DFT results

We ran DFT (r2SCAN) on Rb2Si3O7 in R-3m, no. 166 and found that its binding energy of a hydrogen-like donor is 130.65 meV, its orbital radius of a hydrogen-like donor is 7.2 Å and its static permittivity that screens a point charge is 8.0.

When Pt4U2CaBa in P2/c, no. 13 is calculated with DFT (r2SCAN), the largest atomic moment is 2.20 μB, the magnetisation is 0.00 T, the size of the spin polarisation at Fermi level is 0.00 % and the lead of parallel spins over the best other order is -20 meV per magnetic atom.

When Mo6Ti10N15 in P4/mmm, no. 123 is calculated with DFT (r2SCAN), the magnetic moment is 0.0 μB/atom.

When digallium trisulfide in P63cm, no. 185 is calculated with r2SCAN+rVV10, the electrons' least distance to the next band, among the states near their edge is 0.28 eV, the electron mass in the lightest direction is 0.30 mₑ, the electron mass in the heaviest direction is 0.54 mₑ, the distance from the electrons' edge to the other spin's is 0.00 eV, the electrons' distance to the next band at their edge is 0.36 eV and the holes' least distance to the next band, among the states near their edge is 0.00 eV.

When the (100) facet of Ba4As2Te in Pnma, no. 62 is calculated with r2SCAN+rVV10, the surface energy is 0.6 J/m2.

We ran DFT (r2SCAN) on the (10-11) facet of Nb2Ca7O12 in R32, no. 155 (remark: perhaps lowered by a distortion) and found that its surface energy is 1.2 J/m2.

When InAuS2 in R-3m, no. 166 is calculated with DFT (r2SCAN), the density is 6.55 g/cm³, the energy above competing phases is -13 meV/atom and the cohesive energy is 3.47 eV/atom.

When MoTaO4 in I41md, no. 109 is calculated with hybrid DFT (HSE06), the formation energy is -2.4 eV/atom.

When the (001) surface of HgIr2Se4 in P2/m is calculated with DFT (r2SCAN), the work function is 5.3 eV.

We ran DFT (r2SCAN) on Sc30KSe45 in C2/m, no. 12 and found that its volume is 27 Å³/atom.

When CeSc2In9(BO3)12 in P3 is calculated with hybrid DFT (HSE06), the calculated band gap is 2.7 eV.

We ran a learned potential, on a structure that the potential relaxed and DFT didn't on zirconium(IV) oxide in I41/amd, no. 141 and found that its volume by a learned potential, on a structure that it relaxed and DFT didn't is 14.17 Å³ per atom, its formation energy by a learned potential, on a structure that it relaxed and DFT didn't is -3.742 eV per atom and its energy above rivals by a learned potential, on a structure that it relaxed and DFT didn't is 66 meV per atom. In the lab, ZrO2 (P21/c) shows a volume of 11.73 Å³/atom (298 K, diffraction). In the lab, ZrO2 (phase not stated) shows a formation enthalpy of -1097 kJ/mol (298 K).

We ran DFT (r2SCAN) on V11RhTm6K12Rb6O48 in P31m, no. 157 and found that its formation energy is -2.7 eV/atom.

We ran DD-r2SCANH on P3N3F6 in Pnma, no. 62 and found that its excess of the least direct gap over the band gap by DD-r2SCANH is 0.00 eV.

We ran DFT (r2SCAN) on Sr2C3 in C2/m, no. 12 and found that its formation energy is -0.2 eV/atom.

When In2GaTe3 in P-3m1 is calculated with hybrid DFT (HSE06), the calculated band gap is 0.8 eV.

We ran DFT (r2SCAN) on VRu2Os3 in P-62m and found that its magnetic moment is 0.0 μB/atom.

When H4TeO5 in C2/c, no. 15 is calculated with hybrid DFT (HSE06), the calculated band gap with spin-orbit coupling is 4.45 eV and the energy above competing phases is 35 meV/atom.

When a Ni dopant on a Cu site (Ni_Cu) in Cu3RbS2 in P-3m1, no. 164 is calculated with the study of a defect (r2SCAN, against HSE06's band edges), the defect's formation energy in mid-gap, under the growth that favours it is 0.79 eV.

We ran hybrid DFT (HSE06) on ZnBe2F6 in C2/c and found that its magnetic moment is 0.0 μB/atom.

When Th2BaN3 in P-3m1, no. 164 (without spin polarization) is calculated with DFT (r2SCAN), the density is 9.32 g/cm³, the cohesive energy is 6.26 eV/atom and the states at Fermi level is 0.256 per eV per atom.

We ran DFT (r2SCAN) on B8O in R3m and found that its magnetic moment is 0.0 μB/atom.

When Al8ZnPt3IrNi6Nb in Imm2, no. 44 is calculated with DFT (PBEsol), the magnetic moment is 0.0 μB/atom.

We ran DFT (r2SCAN) on Hf2ThN4 in Cmcm, no. 63 and found that its shear modulus is 129 GPa and its Young's modulus is 325 GPa.

We ran DD-RSH-CAM with spin-orbit coupling on NbZrSr2Rb4O7N in P1, no. 1 and found that its calculated excess of the least direct gap over the band gap by DD-RSH-CAM is 0.00 eV.

When Cu8HgCd15In7BS32 in P1 is calculated with hybrid DFT (HSE06), the volume is 23 Å³/atom.

When the (310) facet of CuSc2Si2 in P4/mbm, no. 127 is calculated with DFT (r2SCAN), the surface energy is 1.6 J/m2.

We ran DFT (r2SCAN) on PtNiW in Pnma, no. 62 and found that its bulk modulus is 292 GPa.

We ran DFT (r2SCAN) on SnIn2LaBa4O10 in P4/mmm, no. 123 and found that its formation energy is -2.6 eV/atom.

When GaSCl in P3c1 is calculated with r2SCAN+D4, the calculated band gap is 3.2 eV.

When Al47PbSi16 in I4/mmm is calculated with DFT (PBEsol), the bulk modulus is 81 GPa.

When H in an interstitial position (H_i) in V6Sc9C14 in C2/m, no. 12 is calculated with DFT (r2SCAN), the binding energy of one added H atom is 1.18 eV, the volume that one added H atom takes up is -1.2 Å³ and the change of the cell's net moment with one H atom added is 0.00 μB.